How well do first-principles methods describe CuCr2S4 (Fd-3m)?

### Lattice constant a
| source | value | notes |
|---|---|---|
| expt. | 9.82 Å | spinel |
| expt. | 9.822 Å | spinel, X-ray diffraction |
| expt. | 9.81 Å | diffraction |
| expt. | 9.814 Å | diffraction |
| PBE | 9.846 Å | calculated |
| PBEsol | 9.684 Å | calculated |